- NbHfN2 (P4/mmm): DFT-PBEsol (remark: doubtful: the cell and its end members may not have kept one structure) energy of mixing from HfN and NbN in the Fm-3m structure 6.451 meV/atom
- ordered W0.75Mo0.25S2 (P-6m2), Cl-for-S substitution (site 2 of 4), 1 of 24 replaced: GFN1-xTB (tight binding) (remark: doubtful: it relaxed to a cell whose proportions differ from the given one's by over 8%) calculated widest gap near the Fermi level 0.790 eV, calculated gap between filled and empty levels 0.000 eV; vs experiment: W0.75Mo0.25S2 (alloy, P63/mmc): band gap = 2.27 eV (1 layer, 300 K, scanning tunnelling spectroscopy)
- β-NaFeO2-type zinc germanium dinitride, (100) slab, 5.4 Å thick layer: HSE06@PBE ionization energy 6.7 eV
- PbSnSeTe (P4/nmm), (100) slab, 6.6 Å thick layer: DFT-r2SCAN ionization energy 4.4 eV